Computed values

At the AM05 level, NaLiSc₂Te₄ (space group P4/mmm) shows a formation energy of -1.04 eV per atom.
At the RPBE level, HfSi₃O₈ (space group Cmmm) (remark: without LO-TO splitting) shows a highest-frequency Γ mode without LO–TO splitting of 880 cm-1.
According to MACE-MPA-0 (machine-learned potential), Cu₂MnGaSe₄ (space group I-4) (-0.5% uniaxial strain along [001]) has an average volume per atom of 22.8 Å3/atom.
According to GGA-PBEsol, CuAgAl₂Se₄ (space group I-4) has an average volume per atom of 22.7 Å3/atom.
At the PBEsol+U level, PrVO₃ (space group Pm-3m) (remark: doubtful: the cell isn't fully relaxed) shows an average volume per atom of 11.1 Å3/atom. When PrVO3 (Pm-3m) is measured, the volume is 11.77 Å³/atom (diffraction).
According to GGA-PBE, Sn₃S₂Te (space group P-3m1) has a formation energy of -0.36 eV per atom.
According to SCAN, MnZnO2 (space group Pmc21) has a theoretical bandgap energy of 0.00 eV.
According to PET-MAD-S 1.6+D3(BJ) (machine-learned potential), gamma-GaSe (space group R3m) (+3% biaxial strain in the (0001) plane) (remark: without LO-TO splitting) has a highest-frequency Γ mode without LO–TO splitting of 295 cm-1. In the lab, unstrained GaSe (γ, R3m) shows a highest zone-centre phonon of 307.4 cm⁻¹ (single crystal, 298 K, A1 mode, Raman scattering).
At the GGA-PBEsol level, EuAu3 (space group Fm-3m) shows a ⟨v_F⟩ of 2.392 10⁵ m/s and a highest spin magnetic moment among all atomic sites of 6.414 Bohr magnetons.
According to GGA-PBE, Pd₂Ni₃ (space group C2/m) (no spin) has an average volume per atom of 12.7 Å3/atom.
According to MACE-MPA-0 (machine-learned potential), PbMg₃S₄ (space group R3m) has an average volume per atom of 26.0 Å3/atom.
According to EAM (force field), Al₂Cu (space group I4/mmm) (-1% uniaxial strain along [100]) has an average volume per atom of 13.4 Å3/atom. As measured, unstrained Al2Cu (I4/mcm) has a volume of 14.96 Å³/atom (diffraction).
According to GGA-PBE, MgZn₂S₃ (space group Pmn2₁) (on the lattice of MgCd2S3) has a theoretical bandgap energy of 1.78 eV.
At the GGA-PBEsol level, SrNbO₃ (space group Cmcm) shows an average volume per atom of 12.6 Å3/atom. Experimentally, SrNbO3 (Pnma) has a volume of 13.07 Å³/atom (diffraction).
According to PET-OMat-S (machine-learned potential), TaNbN2 (space group P-6) has an average volume per atom of 11.7 Å3/atom.
At the GFN1-xTB (tight binding) level, CGeSi₄ (space group Imm2) shows a bulk modulus B_0 of 111 GPa.
At the PBE+D3 level, CdZnSSe (space group P3m1) shows an average volume per atom of 23.6 Å3/atom.
According to GGA-PBE, CaCdCo₄O₈ (space group F-43m) has an average volume per atom of 10.9 Å3/atom.
At the GGA-PBEsol level, a two-dimensional crystal of Mo₂SSe₃ shows a conduction-band effective mass of 0.60 m₀.
According to r²SCAN, LaIrGe₃ (space group I4mm) (at 2 GPa) has a mean density of states in a window of roughly ±0.2 eV centred on E_F of 0.287 states/eV per atom.
At the GLLB-SC level, MgCd₅S₆ (space group P31m) (+3% uniaxial strain along [0001]) shows a m_h* (harmonic average over directions) of 0.546 m₀.
At the GGA-PBEsol level, L12 Fe3Pt (space group Pm-3m) shows a mean density of states in a window of roughly ±0.2 eV centred on E_F of 1.157 states/eV per atom, a ⟨v_F⟩ of 3.181 10⁵ m/s, a spin polarization near the Fermi level of -37.00 %, a highest spin magnetic moment among all atomic sites of 2.579 Bohr magnetons and an orientationally averaged unscreened plasma frequency of 6.167 eV. As measured, Fe3Pt (Pm-3m) has an ordered moment of 2.7 μB (ordered fcc, for Fe).
According to GGA-PBEsol, TaTiSi₂ (space group Cmmm) (-3% biaxial strain in the (001) plane, other dimensions held) has a mean density of states in a window of roughly ±0.2 eV centred on E_F of 0.508 states/eV per atom, a strain energy E_s of 30.97 meV atom⁻¹ and an average in-plane stress (σ_xx + σ_yy)/2 (tensile > 0) of -11.58 GPa.
According to GGA-PBE, Al3PAs2 (space group Imm2) (+2% uniaxial strain along [100]) (remark: without LO-TO splitting) has a highest-frequency Γ mode without LO–TO splitting of 406 cm-1.